| Compound | Symmetry | Case | Functional | Remark | Result | lab value |
|---|---|---|---|---|---|---|
| Mo3ReS8 | Pm | - | PBE+D3(BJ) | - | computed band gap 0.00 eV | - |
| hexagonal ZrCo6Ge3Si3 | P-6m2, hexagonal | +0.8% uniaxial strain along [1-100] | LDA | - | electronic density of states near the Fermi level (within about 0.4 eV) 0.666 states/eV per atom; total energy per atom referenced to zero strain 0.723 meV per atom; applied uniaxial stress (σ > 0 for tension) 2.446 GPa | - |
| trigonal tellurium (Te) | P3121, trigonal | - | r²SCAN | - | elastic stiffness constant C33 60.39 GPa; elastic stiffness constant C44 23.91 GPa; ν_H 0.219; isotropic aggregate V_P 2.320 km s⁻¹; polycrystalline transverse sound velocity 1.392 km s⁻¹; elastic-constant Debye temperature T_D 138.7 K | C33 = 72 GPa, C44 = 31.4 GPa (trigonal, adiabatic), Poisson's ratio = 0.33 (hexagonal), longitudinal speed of sound = 2610 m/s, transverse speed of sound = 1.41 km/s (polycrystal, 98% dense, ultrasonic pulse-echo), Debye temperature = 153 K (low-temperature value) |
| BiSbTe4 | P-6m2 | - | PBE+D3(BJ) | - | enthalpy of formation 0.04 eV per atom | - |
| trigonal ZrMoN2 (zirconium molybdenum nitride) | P-3m1, trigonal | - | PBE | doubtful | electronic density of states near the Fermi level (within about 0.2 eV) 0.336 states/eV per atom; mean Fermi speed 3.346 10⁵ m/s | - |
| PdCoOS | R3m | - | SevenNet-l3i5 (machine-learned potential) | - | bulk elastic modulus 142 GPa | - |
| trigonal In3NAsSb | P3m1, trigonal | at 1.5 GPa | PBEsol | - | mean atomic volume 24.8 Å^3/atom | - |
| trigonal ordered GaTe0.25Se0.75 | P3m1, trigonal | - | PBE+D3(BJ) | - | conduction-band effective mass 0.09 m_e | - |
| orthorhombic Au-Ag-Hg compound AuAgHg2 | Pmm2, orthorhombic | -2.25% biaxial strain in the (001) plane | PET-OMAD-S (machine-learned potential) | - | mean atomic volume 18.6 Å^3/atom | - |
| monoclinic SnSi5C6 | Pm, monoclinic | +0.75% biaxial strain in the (001) plane | PBEsol | - | computed minimum direct band gap 1.149 eV | - |
| tetragonal Fe-Pt-Ni compound Fe6PtNi5 | P4/mmm, tetragonal | - | PET-OMat-S (machine-learned potential) | - | enthalpy of formation -0.07 eV per atom | - |
| trigonal RuNbP2 (ruthenium niobium phosphide) | P3m1, trigonal | at 6 GPa | r²SCAN | - | electronic density of states near the Fermi level (within about 0.2 eV) 0.788 states/eV per atom; mean Fermi speed 3.752 10⁵ m/s | - |
| tetragonal Ti-Mo-Ru compound TiMoRu2 | P4/mmm, tetragonal | - | LDA | doubtful: it includes the strain energy of another functional's geometry | enthalpy of formation -0.27 eV per atom | - |
| B2 YIr | - | - | BLYP | - | mean atomic volume 21.0 Å^3/atom | volume = 19.65 Å³/atom (diffraction) |
| 1T-tin(IV) selenide | P-3m1, trigonal | - | GW (G0W0 from LDA) | - | computed minimum direct band gap 1.255 eV | smallest direct gap = 1.62 eV (CdI2 type, single crystal, 300 K, forbidden direct transitions, optical absorption edge) |
| rhombohedral Mg-Ag-In compound Mg3Ag4In | R-3m, rhombohedral | +1% biaxial strain in the (0001) plane, other dimensions held | r²SCAN | - | electronic density of states near the Fermi level (within about 0.2 eV) 0.243 states/eV per atom; total energy per atom referenced to zero strain 2.118 meV per atom; mean in-plane stress σ_∥ (positive = tensile) 1.805 GPa | - |
| 14H-silicon carbide | P3m1, trigonal | at 5 GPa | PBE0@PBE | - | computed band gap 3.39 eV | SiC (6H, P63mc) at ambient pressure: band gap = 3.03 eV (300 K) |
| hexagonal Hf-V-Os compound HfVOs4 | P63/mmc, hexagonal | - | PBE | - | total magnetic moment per atom 0.00 μ_B/atom | - |
| Si6C5Ge | P3m1 | - | AM05 | doubtful: it includes the strain energy of another functional's geometry | enthalpy of formation -0.03 eV per atom | - |
| monoclinic Ni-Au-Ag-Sn compound Ni4AuAgSn4 | Pm, monoclinic | - | optB88-vdW | - | enthalpy of formation -0.03 eV per atom | - |
| orthorhombic Al3B5Sb8 | Imm2, orthorhombic | - | PBE | - | computed band gap 0.00 eV | - |
| L12 Fe3Ni | Pm-3m, cubic | - | WC | - | electronic density of states near the Fermi level (within about 0.2 eV) 1.317 states/eV per atom; mean Fermi speed 2.703 10⁵ m/s; spin polarisation near the Fermi level -41.58 %; max. atomic spin moment m_s 2.534 μB | - |
| cubic Ba3SiS | Pm-3m, cubic | - | SevenNet-0 (machine-learned potential) | - | enthalpy of formation -0.71 eV per atom | - |
| tetragonal TiAlP2 (titanium aluminum phosphide) | P-4m2, tetragonal | - | PBE | - | Drude plasma energy ħω_p along the c axis 2.215 eV; (ρλ)_avg over directions 21.81 10⁻¹⁶ Ω m²; in-plane ρλ product 20.05 10⁻¹⁶ Ω m²; ρλ along the c-axis 26.44 10⁻¹⁶ Ω m² | - |
| HfVS4 (hafnium vanadium sulfide) | - | isolated sheet | RPBE | - | WF 5.98 eV | - |
| rhombohedral Li2TiWO6 (lithium titanium tungsten oxide) | R3, rhombohedral | at 6 GPa | HSEsol | - | computed minimum direct band gap 5.005 eV | - |
| hafnium diselenide (HfSe2) | - | isolated sheet, on the lattice of HfS2 | PBE | - | conduction band minimum below the vacuum level 5.03 eV | - |
| monoclinic SnGeO3 | C2/c, monoclinic | - | PBE | - | conduction-band effective mass 0.40 m_e | - |
| orthorhombic In2AlP2Sb | Imm2, orthorhombic | -3% biaxial strain in the (001) plane | PBE0 | - | computed minimum direct band gap 1.760 eV | - |
| hexagonal ordered Ta0.25Nb0.75N | P-6m2, hexagonal | - | PET-MAD-S 1.6 (machine-learned potential) | - | lowest ω_opt(Γ) (< 0 if imaginary) 104.4 cm⁻¹ | - |
| monoclinic TiSeTe | Pm, monoclinic | - | PBE+D3(BJ) | - | enthalpy of formation -0.89 eV per atom | - |
| orthorhombic HNiS2 | Cmcm, orthorhombic | - | r²SCAN | - | mean atomic volume 14.0 Å^3/atom | - |